compound; space group; theory; mean atomic volume [Å3/atom]; measured
rhombohedral Mg₂TeCl₂; R3̄m; HSE06+D3; 23; -
orthorhombic Ta₃BiO₉; Pnma; DFT-HSE06; 12; -
trigonal Sc₆F; P3̄1m; DFT-r2SCAN; 22; -
monoclinic PbSi₇N₁₀; Pc; DFT-r2SCAN; 12; -
monoclinic RuZr₃Ca₈O₁₆; C2/m; DFT-r2SCAN; 13; -
monoclinic TaZrSe₄; P2/m; r²SCAN+rVV10; 24; -
Na8Tl7Ni8CoF48; P312; DFT-HSE06; 14; -
tetragonal AlMg₃₀CuO₃₂; P4/mmm; DFT-r2SCAN; 9; -
monoclinic ReSr₂LiN₄; P2₁/m; r²SCAN+rVV10; 15; -
hexagonal AuK₅P₂; P6₃/mmc; r²SCAN+rVV10; 32; volume 32.18 Å³/atom (diffraction)
orthorhombic Nd₃S₂I₅; Pnma; r²SCAN+rVV10; 32; -
Ni2VTe3; P21/m; r²SCAN+rVV10; 22; -